PBE predicts that Ta<sub>2</sub>AsP (space group P-6m2, #187) (P-6m2 order with 25% unlike pairs) has an average DOS within approximately ±0.4 eV of the Fermi level of 0.191 states/eV per atom. r2SCAN+rVV10 predicts that VNaO<sub>2</sub> (space group C2/m, #12) has an average DOS within approximately ±0.4 eV of the Fermi level of 0.405 states/eV per atom and a largest atomic spin magnetic moment of 1.745 μB. Experimentally, it has an ordered moment of 0.98 μB (powder, for V).